| Formula | Method | Volume [Å³ per atom] | measured |
|---|---|---|---|
| A15 V₃Sn | PET-OMAD-S (machine-learned potential) | 14.7 | volume 14.99 Å³/atom (diffraction) |